DFT-r2SCAN run on Co3SiGe3 (space group Cm) finished: calculated energy band gap = 0.00 eV
HISS run on MgHfZrPd intermetallic (space group P4mm) finished: calculated energy band gap = 0.00 eV
DFT-HSE06 run on strontium lanthanum fluoride Sr2LaF8 (space group Immm), (001) slab, 18.2 Å film finished: calculated energy band gap = 0.00 eV
DFT-PBEsol run on manganese ruthenium iridium germanide MnRuIrGe (space group F-43m), (110) slab, 6.3 Å film finished: calculated energy band gap = 0.00 eV
DFT-r2SCAN run on barium thorium copper selenide Ba2ThCu2Se5 (space group C2/m), (010) slab, 8.4 Å film finished: calculated energy band gap = 1.25 eV
DFT-HSE06 run on chalcopyrite CdGeAs2 finished: calculated energy band gap = 0.48 eV [lab value: band gap 0.57 eV]
DFT (LDA) run on Ba2Sr2HfTiS8 (space group Amm2) finished: calculated energy band gap = 0.15 eV
r2SCAN+D3(BJ) run on AuAlGeSe4 (space group C2) finished: calculated energy band gap = 1.26 eV